mawbyite (PbFe$_2$As$_2$O$_{10}$H$_2$) by DFT-r2SCAN => net magnetization 0.00 μ_B/atom
Au$_2$KSbP$_2$ (C2/c) by r2SCAN+rVV10 => K$_0$ 53 GPa
MnSiB (Cmcm), no spin by DFT-PBE => K$_0$ 227 GPa
RhNaS$_2$ (R$\bar{3}$m) by DFT-HSE06 => computed E$_g$ 2.10 eV
Fe$_2$CaO$_4$ (R3m) by r2SCAN+U => ΔE$_f$ -2.08 eV/atom; vs observed: Fe2CaO4 (Pnma): formation enthalpy = -1480 kJ/mol (298 K, thermochemical tables)
AlPdTi (Cmcm) by DFT-PBE => density 6.32 g cm⁻³, E$_{hull}$ (compound itself excluded from the hull) 78 meV per atom, cohesive energy E$_c$ 4.74 eV/atom, electronic density of states at the Fermi level N(E$_F$) 0.92 per eV per atom
Li$_4$TeO$_5$ (P$\bar{1}$) by DFT-HSE06 => computed E$_g$ 5.06 eV
Sr2MgZrO5 (Ima2) by DFT-r2SCAN => computed E$_g$ 3.82 eV